Simulation summary

Q: What does r2SCAN give for Pd3PtNi6 [Pm, no. 6] (Pm site ordering, fraction of unlike pairs = 54%)?
A: The calculated band gap is 0.0 eV.

Measurements on TiSe2 (1T, normal state (1x1x1), P-3m1) at ambient pressure find a band gap of 0.07 eV (300 K, earlier equilibrium experiments).
Q: What does OFR2 give for TiSe2 [P63mc, no. 186] (external pressure of 1 GPa)?
A: The calculated band gap is 0.0 eV.